Calculated properties

[r2SCAN] platinum(II) sulfide [P42/m]: volume = 17 Å³ per atom [lab value: PtS (P42/mmc): volume = 18.36 Å³/atom (diffraction)]
[r2SCAN] ordered Ba0.5Sr0.5Po [P4/mmm]: volume = 44 Å³ per atom
[PBEsol] Mo2CoNi2Si4 [P-3m1]: volume = 14 Å³ per atom
[r2SCAN] MnRh3Ga2 [P2/m]: volume = 14 Å³ per atom
[MACE-MPA-0+D3(BJ) (machine-learned potential)] lithium tantalate [Cmcm]: volume = 14 Å³ per atom [lab value: LiTaO3 (R3c): volume = 10.56 Å³/atom (diffraction)]
[r2SCAN] CaCo2Si2N [I4/mmm]: volume = 13 Å³ per atom
[MACE-MPA-0 (machine-learned potential)] TiPdIn [P-62m]: volume = 18 Å³ per atom
[LDA] LaCo [P21/m]: volume = 20 Å³ per atom